DFT results

We ran DFT-HSE06 on the (10-10) surface of Sc4Ru3Ga in R-3m, #166 (3.9 Å thick layer) and found that its calculated bandgap energy is 0.00 eV. When the (001) surface of iron monoaluminide in Imma, #74 (8.2 Å thick layer) is calculated with DFT-HSE06, the calculated bandgap energy is 0.00 eV. As measured, bulk FeAl (Pm-3m) has a band gap of 0 eV (metallic, no gap). When the (110) surface of MnAlSi in I4mm, #107 (4.2 Å thick layer) is calculated with HSE06+SOC, the calculated bandgap energy is 0.00 eV. We ran optPBE-vdW on the (001) surface of IrPt in I41/amd (3.9 Å film) and found that its calculated bandgap energy is 0.00 eV. When orthorhombic lanthanum indate in Pnma, #62 is calculated with DFT-HSE06, the calculated bandgap energy is 4.35 eV. We ran DFT-r2SCAN on Al4P3N in Pm-3m, #221 and found that its calculated bandgap energy is 0.00 eV. When Mn2PtCu in F222 is calculated with HISS (remark: not the ground state), the calculated bandgap energy is 0.00 eV. When Mg3BN3 in P4/mmm is calculated with MN12-SX, the calculated bandgap energy is 1.35 eV. We ran DFT-HSE06 on VMoRu in P4/nmm, #129 and found that its calculated bandgap energy is 0.00 eV. When the (100) surface of NaLiTe in P4/nmm, #129 (13.4 Å thick layer) is calculated with GW (G0W0@r²SCAN), the calculated bandgap energy is 3.87 eV. When the (10-10) surface of Ca2VIr3 in P63/mmc (4.7 Å film) is calculated with DFT-r2SCAN, the calculated bandgap energy is 0.00 eV. When a (10-11)-oriented film of hafnium diboride (about 15 Å thick, with titanium in place of the outermost hafnium) is calculated with DFT-HSE06, the calculated bandgap energy is 0.00 eV. When a (10-10)-oriented film of Sc3RuPt2 (slab thickness ca. 12 Å, Miller indices {211} in the underlying cubic lattice, Ir substitution at the outermost Pt positions) is calculated with rVV10, the calculated bandgap energy is 0.00 eV. We ran DFT-r2SCAN on the (010) surface of AlCu in P21/m, #11 (6.0 Å thick layer) and found that its calculated bandgap energy is 0.00 eV. In the lab, bulk AlCu (C2/m) shows a band gap of 0 eV (metallic, no gap). We ran DFT-HSE06 on ordered Sn0.25Si0.25Ge0.5C in I212121, #24 and found that its calculated bandgap energy is 2.22 eV. When the (010) surface of BeZnTe2 in Pmc21, #26 (21.4 Å thick layer) is calculated with HSE03, the calculated bandgap energy is 2.37 eV. When the (001) surface of manganese ditelluride in Pa-3, #205 (12.6 Å thick layer) is calculated with BLYP, the calculated bandgap energy is 0.00 eV. We ran DFT-HSE06 on the (100) surface of HfZrAg in I4mm (8.0 Å film) and found that its calculated bandgap energy is 0.00 eV. When the (100) surface of Ir3Rh in I4/mmm, #139 (5.7 Å thick layer) is calculated with HISS, the calculated bandgap energy is 0.00 eV. We ran DFT-HSE06 on the (100) surface of TeSO4 in Ima2, #46 (9.9 Å thick layer) and found that its calculated bandgap energy is 3.10 eV. When a (110) film of Cr4Al (about 9 Å thick ({310} on the underlying cubic axes)) is calculated with SOGGA, the calculated bandgap energy is 0.00 eV. When a (010)-oriented film of AuAg4Sn (~9 Å thick, indexed on the ordered crystal's axes, outermost Sn replaced by Sb) is calculated with DFT-PBEsol, the calculated bandgap energy is 0.00 eV. When the (100) surface of B2NP in P-4m2, #115 (7.2 Å thick layer) is calculated with DFT-r2SCAN, the calculated bandgap energy is 0.28 eV. We ran DFT-r2SCAN on In3GaN4 in R-3m and found that its calculated bandgap energy is 0.74 eV. We ran r²SCAN+SOC on the (100) surface of VPtGa in I4mm, #107 (9.7 Å thick layer) and found that its calculated bandgap energy is 0.00 eV. We ran optPBE-vdW on the (100) surface of Lu2Ni2In in P4/mbm, #127 (3.6 Å thick layer) and found that its calculated bandgap energy is 0.00 eV. When the (001) surface of LiBeN in P21/c, #14 (4.7 Å thick layer) is calculated with HISS, the calculated bandgap energy is 2.61 eV. When the (010) surface of Co2Hf3Ge4 in C2/m, #12 (6.0 Å thick layer) is calculated with HSEsol, the calculated bandgap energy is 0.00 eV. When the (100) surface of YTi2Al4 in I4/mmm, #139 (10.3 Å thick layer) is calculated with rMS-RPBEl, the calculated bandgap energy is 0.00 eV. When LiNbO3-type zinc metastannate in R3c, #161 is calculated with DFT-r2SCAN, the calculated bandgap energy is 1.97 eV. Measurements on it find a band gap of 3.4 eV. When AuInO2 in R-3m, #166 is calculated with mBJ, the calculated bandgap energy is 0.83 eV. When the (110) surface of ScZrRuAg in P4mm, #99 (9.0 Å thick layer) is calculated with DFT (LDA), the calculated bandgap energy is 0.00 eV.